Calculated properties

orthorhombic LiCoMnO4 (Imma), element: Li by r2SCAN+U => mean binding energy of lithium atoms occupying interstitial voids 2.57 eV atom⁻¹, average Li intercalation voltage 2.57 V, volumetric strain ΔV/V0 due to filling with Li 8.8 %, number of Li atoms inserted per formula unit 1, energy above competing phases after full Li insertion 42 meV per atom
orthorhombic dirubidium oxide (Rb2O) (Pnma) by DFT-r2SCAN => enthalpy of formation -1.04 eV atom⁻¹ [observed: Rb2O (antifluorite, Fm-3m): formation enthalpy = -330 kJ/mol (298 K)]
K2(AsF6)F (Cmcm) by DFT-r2SCAN => volume per atom 17.3 Å3/atom
orthorhombic silver(I) selenide (Ag2Se) (Cmcm) by r2SCAN+D4 => volume per atom 20.7 Å3/atom [observed: Ag2Se (P212121): volume = 19.80 Å³/atom (diffraction)]
triclinic Cs2Sn5Xe3S10 (P-1) by DFT-r2SCAN => mass per unit volume 4.47 g/cm3, formation energy ΔEcp relative to the most competing phases 50 meV per atom, E_coh 2.94 eV atom⁻¹
tetragonal TmIr2Zn4 (P4_2/mnm) by DFT-r2SCAN => volume per atom 16.2 Å3/atom
monoclinic ordered GeSe0.5S0.5 (P2_1/m) by HSE06+D3 => calculated Eg 1.62 eV [observed: GeSe0.5S0.5 (alloy, Pnma): band gap = 1.38 eV (polarised absorption and photoreflectance)]
hexagonal Li4CoNiN2 (P6/mmm) by DFT-r2SCAN => volume per atom 10.8 Å3/atom
trigonal TlCuRe2O8 (P-3m1) by r2SCAN+rVV10 => calculated Eg 1.47 eV
orthorhombic strontium orthoplumbate (Sr2PbO4) (Pbam) by DFT-PBE => total magnetic moment per atom 0.00 Bohr magnetons per atom
AgFe(CO3)2 (R-3), compare: mixture by BEEF-vdW against the same mixture => BEEF-vdW energy relative to the mixture of competing phases 49 meV per atom
orthorhombic Yb2Al3Sn3 (Immm) by DFT-r2SCAN => volume per atom 21.9 Å3/atom
orthorhombic BiCuSCl2 (Cmcm) by DFT-HSE06 => calculated Eg 1.64 eV [observed: optical gap = 1.25 eV (at an unstated temperature, by diffuse reflectance, on a polycrystalline sample)]
K2MgH4 (I4/mmm) by DFT-PBE => mass per unit volume 1.59 g/cm3, formation energy ΔEcp relative to the most competing phases -13 meV per atom, E_coh 2.01 eV atom⁻¹
orthorhombic MoCoSi (Cmcm) by DFT-PBE => calculated Eg 0.00 eV
rhombohedral ordered MnTe0.75S0.25 (R3m) by DFT-PBE => total magnetic moment per atom 1.25 Bohr magnetons per atom
tetragonal PaBO4 (I4_1/amd) by DFT-r2SCAN => enthalpy of formation -3.29 eV atom⁻¹
cubic PdBi (Pm-3m) by DFT-r2SCAN => enthalpy of formation -0.17 eV atom⁻¹
Li3Si (Fm-3m) by DFT-PBE => mass per unit volume 1.40 g/cm3, formation energy ΔEcp relative to the most competing phases 43 meV per atom, E_coh 2.56 eV atom⁻¹, total density of states (TDOS) at EF 0.34 per eV per atom
tetragonal CsKAuSn (I-42m) by DFT-r2SCAN => volume per atom 48.3 Å3/atom
ZnAl2Te4 (P21/m) by r2SCAN+rVV10 => mass per unit volume 4.81 g/cm3, formation energy ΔEcp relative to the most competing phases 47 meV per atom, E_coh 3.25 eV atom⁻¹ [observed: ZnAl2Te4 (chalcopyrite type, I-4): density = 4.965 g/cm³ (calculated from X-ray cell)]
BaMnH3 (Pm-3m) by DFT-r2SCAN (remark: the magnetic order is undecided) => maximum local magnetic moment 3.46 μ_B, net magnetization 0.73 T, modulus of the electron spin polarization P(EF) 95 %, energetic preference for ferromagnetism over the lowest-lying alternative ordering 1 meV per magnetic atom
Th2CoAuPb2 (I-42d) by DFT-r2SCAN => volume per atom 26.0 Å3/atom
monoclinic lithium metatitanate (Li2TiO3) (C2/c) by DFT-r2SCAN => enthalpy of formation -2.87 eV atom⁻¹ [observed: Li2TiO3 (A): formation enthalpy = -1670.7 kJ/mol (298 K)]